1. Mo2RhCoAl4 (R-3m), at 12 GPa: DFT-PBE cell length a 4.219 angstrom, c-axis length 20.63 angstrom, ρ 7.233 g/cm3, mean NN distance 2.553 angstrom
2. SnSiO4 (Cmmm, No. 65), +0.75% (001) biaxial strain: DFT-PBE cell length a 6.375 angstrom, b-axis lattice constant 6.555 angstrom, c-axis length 2.965 angstrom, ρ 5.651 g/cm3, mean NN distance 1.861 angstrom, shortest Sn–neighbor distance in the first coordination shell 2.037 angstrom
3. CrB3P (P2_1/c, No. 14): DFT-PBE cell length a 6.453 angstrom, b-axis lattice constant 5.425 angstrom, c-axis length 5.744 angstrom, conventional unit cell angle β 114.8 degrees
4. CaCl2-type CaBr2: PBE+D3(BJ) cell length a 6.481 angstrom, b-axis lattice constant 6.890 angstrom, c-axis length 4.302 angstrom, ρ 3.455 g/cm3, mean NN distance 2.883 angstrom, shortest Ca nearest-neighbor distance 2.883 angstrom; vs measured: a = 6.584, b = 6.871, c = 4.342 Å (diffraction, on the paper's own axes), density = 3.35 g/cm³ (298 K)